## Pt2Al3 [P-3m1]
HSE06, corrected for spin-orbit coupling results
ΔH_f: -1.13 eV/atom
expt.: formation enthalpy = -475 kJ/mol (quoted from the de Boer and Pretorius compilations)

## CuAs2O4 [P42/mbc]
DFT (r2SCAN) results
ΔH_f: -1.13 eV/atom